Benchmark for C22H16N2 (P-1)

Volume. Experiment gives 10.49 Å³/atom (173 K, diffraction). Calculations give 9.87 Å³/atom with r²SCAN+rVV10.